Computed values

Compound & Symmetry & Case & Theory & Remark & Result & observed \\
\hline
K$_2$PdBr$_4$ & P4/mmm & - & PBEsol & without LO-TO splitting & top optical phonon 258 cm-1 & highest zone-centre phonon = 254 cm⁻¹ (powder, far-infrared spectrum) \\
CuAu-type CuInSe$_2$ & - & -1% equibiaxial strain in (001) & PBEsol+D3 & - & energy relative to the unstrained cell 0.885 meV/atom; mean in-plane stress, positive in tension -0.549 GPa & - \\
CdZn$_3$S$_2$Se$_2$ & R3m & - & r2SCAN & - & energy of formation -0.87 eV/atom & - \\
gupeiite (Fe$_3$Si) & - & - & r2SCAN & - & net moment 1.54 μB/atom & saturation moment per atom = 1.27 μB (D0_3, 6.5 K, bulk, prepared at 800 C) \\
In$_4$As$_3$P & P$\bar{4}$3m & - & SCAN & - & calculated band gap 0.18 eV & - \\
Ga$_4$PN$_3$ & P$\bar{4}$3m & - & PBEsol & - & volume 13.3 Å³/atom & - \\
CdHgS$_2$ & P$\bar{4}$m2 & +2.25% shear, axes [110] and [001] & PBE+D3(BJ) & without LO-TO splitting & top optical phonon 277 cm-1 & - \\
In$_3$PAsSb & Cm & -1.2% equibiaxial strain in (001) & PBEsol & - & volume 29.5 Å³/atom & - \\
VO$_2$ & I4$_1$/amd & - & PBEsol & - & net moment 0.33 μB/atom & - \\
VReIr$_6$ & P$\bar{6}$m2 & - & PBE & - & volume 14.3 Å³/atom & - \\
Ta$_3$SbN$_4$O$_4$ & Cm & - & r2SCAN & - & density 7.998 g/cm³; mean distance to the nearest neighbour 1.946 Å; lattice constant a 13.02 Å; lattice constant b 3.879 Å; lattice constant c 6.749 Å; β of the conventional cell 107.1 ° & - \\
WZ InP & - & - & r2SCAN & - & calculated smallest direct gap 1.112 eV & InP (P63mc): band gap = 1.42 eV (nanostructure, 300 K, photoluminescence) \\
CuPt-type Ga$_2$AsSb & - & under uniaxial strain of +3% in the [0001] direction & PBEsol & - & energy relative to the unstrained cell 7.480 meV/atom; uniaxial stress, positive in tension 3.142 GPa & - \\
CoWP & Pnma & - & PBE & - & lattice constant a 5.790 Å; lattice constant b 3.759 Å; lattice constant c 6.754 Å; density 12.37 g/cm³; mean distance to the nearest neighbour 2.256 Å; shortest distance from Co to its first shell of neighbours 2.192 Å & - \\
MoO$_3$ & - & 2D slab, under an in-plane biaxial strain of +1% & PBEsol & doubtful & longest distance from Mo to its first shell of neighbours 2.155 Å & - \\
TlAuNBi & R3m & under 3 GPa & PBE & - & volume 23.2 Å³/atom & - \\
Li$_2$AgHF$_2$ & P$\bar{3}$m1 & +1.5% equibiaxial strain in (0001) & PET-MAD-S 1.6 (machine-learned potential) & - & energy relative to the unstrained cell 1.685 meV/atom; mean in-plane stress, positive in tension 1.736 GPa & - \\
In$_4$Al$_4$P$_4$Sb$_3$As & R3m & +1% equibiaxial strain in (0001) & PET-MAD-S 1.6 (machine-learned potential) & - & volume 27.0 Å³/atom & - \\
BiSb$_3$Se$_2$Te$_4$ & - & 2D slab, in-plane uniaxial ε = -0.8%, ⊥ shortest lattice translation & HSE06 & - & electron affinity 4.14 eV & - \\
AlScY2Ba4Se10 & Cm, No. 8 & - & r2SCAN & - & mean distance from the Al site to its 5 nearest neighbours 2.692 Å & - \\
Sc$_2$MgCdGa$_2$O$_8$ & Pm & - & HSE03 & - & calculated band gap 3.83 eV & - \\
wüstite (FeO) & - & +0.5% equibiaxial strain in (001) & SevenNet-0 (machine-learned potential) & - & energy relative to the unstrained cell -0.131 meV/atom; mean in-plane stress, positive in tension -0.393 GPa & - \\
W$_3$S$_5$Te & - & 2D slab & LDA & doubtful & electron affinity 3.24 eV & - \\
MnFe$_2$Ni$_9$ & P4/mmm & +3% equibiaxial strain in (110) & r2SCAN & - & net moment 1.35 μB/atom & - \\